Simulation summary

| compound | space group | case | expt. | theory | calculated smallest direct gap [eV] |
|---|---|---|---|---|---|
| NbTaLi₂O₆ | R3̄, #148 | - | - | HSE06@PBE | 4.844 |
| ZrO2 | P42/nmc | - | ZrO2 (tetragonal, P42/nmc): smallest direct gap = 5.87 eV (film, nanostructure, 5 nm layers in Al2O3 nanolaminate, Al2O3 absorption subtracted, optical transmission and reflection) | PBE0@PBE | 6.869 |
| α-quartz germanium dioxide | P3₂21, #154 | - | band gap = 6.6 eV (hexagonal, quartz type) | r²SCAN+D3(BJ) | 3.910 |
| GeSiO₄ (0 0 1) | P2₁, #4 | film thickness 14.3 Å | - | HSE06@PBE | 4.700 |
| SnPbO₂ | P4mm, #99 | free-standing 2D crystal, 3 layers thick | - | hybrid DFT (HSE06) | 0.330 |
| YLaO₂I₂ | Imma, #74 | free-standing 2D crystal, 2 layers thick | - | r²SCAN+D3(BJ) | 4.165 |
| AlGaInAs₃ (0 1 0) | Imm2, #44 | film thickness 4.2 Å | - | DFT-PBE | 1.347 |
| W₂Se₃Te | C2/m, #12 | free-standing 2D crystal, 2 layers thick | - | vdW-DF-cx | 1.386 |
| SnSiO4 | Cmmm | (010) surface, 9.6 Å film | - | PW91 | 1.441 |
| rocksalt lithium chloride (0 0 1) | - | film thickness 10.3 Å | bulk LiCl (NaCl structure, Fm-3m): band gap = 9.5 eV (approximate value) | DFT-PBEsol | 5.964 |
| cubic diamond (carbon) | - | - | smallest direct gap = 7.3 eV (diamond, Γ25'v to Γ15c) | PBE+D3(BJ) | 5.643 |
| boron nitride (BN) | P6̄m2, #187 | - | BN (hexagonal (h-BN), P63/mmc): smallest direct gap = 6.4 eV (film, 300 K, photocurrent spectroscopy) | DFT-PBEsol | 4.306 |